Simulation summary

According to PBEsol, a neutral V_Sc center (site 2 of 3) in Sc₅In₂N₇ [C2/m, No. 12] (42-atom simulation cell) has a computed largest eigenvalue gap in the neighborhood of the Fermi level of 1.179 eV and a computed highest occupied to lowest unoccupied eigenvalue gap of 0.000 eV.

At the HSE06@PBE level, a neutral In_Al center in ordered In₁.₅Al₀.₅O₃ [R3, No. 146] (40-atom simulation cell) shows a computed largest eigenvalue gap in the neighborhood of the Fermi level of 3.061 eV and a computed highest occupied to lowest unoccupied eigenvalue gap of 3.061 eV.

According to r2SCAN, ordered Sn₀.₁₂₅Ge₀.₁₂₅Si₀.₇₅ [R3m, No. 160] has a computed largest eigenvalue gap in the neighborhood of the Fermi level of 0.424 eV and a computed highest occupied to lowest unoccupied eigenvalue gap of 0.424 eV.

At the PBE level, a neutral Si_Ge center in GeSi₂N₄ [I4̄2d, No. 122] (28-atom simulation cell) shows a computed largest eigenvalue gap in the neighborhood of the Fermi level of 3.128 eV and a computed highest occupied to lowest unoccupied eigenvalue gap of 3.128 eV.

When undoped SiC (4H, P63mc) is measured, the band gap is 3.2 eV (scanning tunnelling spectroscopy). At the r²SCAN+D4 level, In substituting for Si (site 2 of 2) in 4H-SiC [P63mc] (1 in 16) shows a computed largest eigenvalue gap in the neighborhood of the Fermi level of 1.989 eV and a computed highest occupied to lowest unoccupied eigenvalue gap of 0.000 eV.

At the PBE level, a neutral Bi_Ga center in BiGaO₃ [R3c, No. 161] (30-atom simulation cell) shows a computed largest eigenvalue gap in the neighborhood of the Fermi level of 2.453 eV and a computed highest occupied to lowest unoccupied eigenvalue gap of 2.453 eV.

At the HSE03 level, a sheet of MgCdCl4 shows a computed largest eigenvalue gap in the neighborhood of the Fermi level of 5.651 eV and a computed highest occupied to lowest unoccupied eigenvalue gap of 5.651 eV.

According to PBEsol0, a neutral V_O center (next to 2 Fe) in FeScO₃ [R32, No. 155] (40-atom simulation cell) (remark: doubtful) has a computed largest eigenvalue gap in the neighborhood of the Fermi level of 2.405 eV.

At the PBEsol level, an As_Se center in a sheet of gallium(II) selenide (1 out of 18) shows a computed largest eigenvalue gap in the neighborhood of the Fermi level of 1.434 eV and a computed highest occupied to lowest unoccupied eigenvalue gap of 0.074 eV.

At the PBE0@PBE level, a neutral V_O center (site 4 of 8) in HfZr₂GeO₈ [Pm, No. 6] (24-atom simulation cell) shows a computed largest eigenvalue gap in the neighborhood of the Fermi level of 5.447 eV and a computed highest occupied to lowest unoccupied eigenvalue gap of 5.447 eV.

Experimentally, undoped MgSiO3 (enstatite, Pbca) has a band gap of 8.8 eV (300 K, normal-incidence specular reflectance). According to PBEsol, an Al_Si center in magnesium metasilicate [C2/m, No. 12] (25% Al doping) has a computed largest eigenvalue gap in the neighborhood of the Fermi level of 4.494 eV and a computed highest occupied to lowest unoccupied eigenvalue gap of 0.000 eV.

At the PBEsol level, a neutral V_Te center (next to 3 Cd and 1 Hg) in Cd₂HgSeTe₂ [P3m1, No. 156] (24-atom simulation cell) shows a computed largest eigenvalue gap in the neighborhood of the Fermi level of 0.331 eV and a computed highest occupied to lowest unoccupied eigenvalue gap of 0.331 eV.

At the HSE06@PBE level, In₂Ga₂As₃P [Fmm2, No. 42] (subjected to -1% equibiaxial strain parallel to (010), a {100} plane of the underlying tetragonal lattice) shows a computed largest eigenvalue gap in the neighborhood of the Fermi level of 0.823 eV and a computed highest occupied to lowest unoccupied eigenvalue gap of 0.823 eV.

At the GFN1-xTB (tight binding) level, ordered Ge₀.₁₂₅Si₀.₈₇₅ [Amm2, No. 38] shows a computed largest eigenvalue gap in the neighborhood of the Fermi level of 0.256 eV and a computed highest occupied to lowest unoccupied eigenvalue gap of 0.256 eV.

At the PBE+U level, a N_O center (1-fold site) in tetragonal perovskite PTO (5.56% N doping) shows a computed largest eigenvalue gap in the neighborhood of the Fermi level of 2.236 eV and a computed highest occupied to lowest unoccupied eigenvalue gap of 0.000 eV.

Experimentally, Si3N4 (amorphous) has a band gap of 5.0 eV (298 K). According to B3LYP, willemite-II Si3N4 [I-43d] has a computed largest eigenvalue gap in the neighborhood of the Fermi level of 6.000 eV and a computed highest occupied to lowest unoccupied eigenvalue gap of 6.000 eV.

At the r²SCANh level, W3MoSe8 [Pmm2] shows a computed largest eigenvalue gap in the neighborhood of the Fermi level of 1.411 eV and a computed highest occupied to lowest unoccupied eigenvalue gap of 1.411 eV.

Experimentally, undoped BaTa2O6 (orthorhombic) has a band gap of 4.1 eV. According to r2SCAN, Cl substituting for O (site 2 of 3) in BaTa2O6 [Pbam] (8.33% Cl) has a computed largest eigenvalue gap in the neighborhood of the Fermi level of 2.911 eV and a computed highest occupied to lowest unoccupied eigenvalue gap of 0.000 eV.

Experiment gives SiO2 (P3221) a band gap of 9.0 eV (quartz, approximate). At the HSEsol level, alpha-quartz SiO2 [P3221] shows a computed largest eigenvalue gap in the neighborhood of the Fermi level of 7.595 eV and a computed highest occupied to lowest unoccupied eigenvalue gap of 7.595 eV.

At the HSE06@PBE level, a neutral V_O center (next to 3 Al and 1 Cd) in CdZnAl₄O₈ [F4̄3m, No. 216] (28-atom simulation cell) shows a computed largest eigenvalue gap in the neighborhood of the Fermi level of 2.743 eV and a computed highest occupied to lowest unoccupied eigenvalue gap of 2.743 eV.

At the PBE0@PBE level, Ge₄SSe₂Te [R3m, No. 160] shows a computed largest eigenvalue gap in the neighborhood of the Fermi level of 1.174 eV and a computed highest occupied to lowest unoccupied eigenvalue gap of 1.174 eV.

In the lab, undoped InAs (F-43m) shows a band gap of 0.35 eV (298 K). According to PBEsol, a neutral V_As center in indium(III) arsenide [P3m1, No. 156] (36-atom simulation cell, +2% equibiaxial strain parallel to (0001)) has a computed largest eigenvalue gap in the neighborhood of the Fermi level of 0.370 eV and a computed highest occupied to lowest unoccupied eigenvalue gap of 0.000 eV.

At the HSE06 level, Sn2S3Se [R-3m] shows a computed largest eigenvalue gap in the neighborhood of the Fermi level of 1.464 eV and a computed highest occupied to lowest unoccupied eigenvalue gap of 1.464 eV.

According to HSE06, an As_O center (site 1 of 2) in GeHfO₄ [P6₃mc, No. 186] (1 out of 24) (remark: doubtful) has a computed largest eigenvalue gap in the neighborhood of the Fermi level of 2.452 eV.

At the WC level, a Sb_P center in a sheet of phosphorus (3.12% Sb doping) shows a computed largest eigenvalue gap in the neighborhood of the Fermi level of 1.724 eV and a computed highest occupied to lowest unoccupied eigenvalue gap of 1.724 eV.

According to HSE06, a neutral V_Al center (site 3 of 3) in ordered Ga₀.₅Al₀.₅As [P1, No. 1] (24-atom simulation cell) (remark: doubtful: the moment doesn't fit the electron count, so bands are partly filled on this k-mesh) has a computed largest eigenvalue gap in the neighborhood of the Fermi level of 0.743 eV, a computed highest occupied to lowest unoccupied eigenvalue gap of 0.000 eV, a cell spin magnetic moment of 0.500 μB and a highest spin magnetic moment among all atomic sites of 0.147 μB.

According to r2SCAN, Na₃AgS₂ [Ibam, No. 72] has a computed largest eigenvalue gap in the neighborhood of the Fermi level of 2.708 eV and a computed highest occupied to lowest unoccupied eigenvalue gap of 2.708 eV.

According to PBE+U, an Al_Ge center in lithium orthogermanate [Cmcm, No. 63] (1 out of 4) has a computed largest eigenvalue gap in the neighborhood of the Fermi level of 4.180 eV and a computed highest occupied to lowest unoccupied eigenvalue gap of 0.000 eV.

At the PBEsol level, a Li_Zn center in ScZnInO₄ [R3m, No. 160] (14.3% Li doping) shows a computed largest eigenvalue gap in the neighborhood of the Fermi level of 2.045 eV and a computed highest occupied to lowest unoccupied eigenvalue gap of 0.000 eV.

At the rev-vdW-DF2 level, a neutral V_Ge center (site 2 of 4) in SnGe₄STe₄ [Cm, No. 8] (30-atom simulation cell) shows a computed largest eigenvalue gap in the neighborhood of the Fermi level of 0.621 eV and a computed highest occupied to lowest unoccupied eigenvalue gap of 0.000 eV.

Experiment gives undoped Mg0.25Zn0.75Te (alloy, F-43m) a band gap of 2.4 eV (UV-vis-NIR transmittance). At the PBE level, a neutral V_Mg center in ordered Mg₀.₂₅Zn₀.₇₅Te [P4̄3m, No. 215] (32-atom simulation cell) shows a computed largest eigenvalue gap in the neighborhood of the Fermi level of 1.166 eV and a computed highest occupied to lowest unoccupied eigenvalue gap of 0.000 eV.

In experiments on undoped AlN (2H, P63mc), the band gap is 6.2 eV (direct). According to PBEsol, a Ge_Al center in aluminum nitride (-0.5% (0001) epitaxial strain, dopant fraction 1/18) has a computed largest eigenvalue gap in the neighborhood of the Fermi level of 3.417 eV and a computed highest occupied to lowest unoccupied eigenvalue gap of 0.000 eV.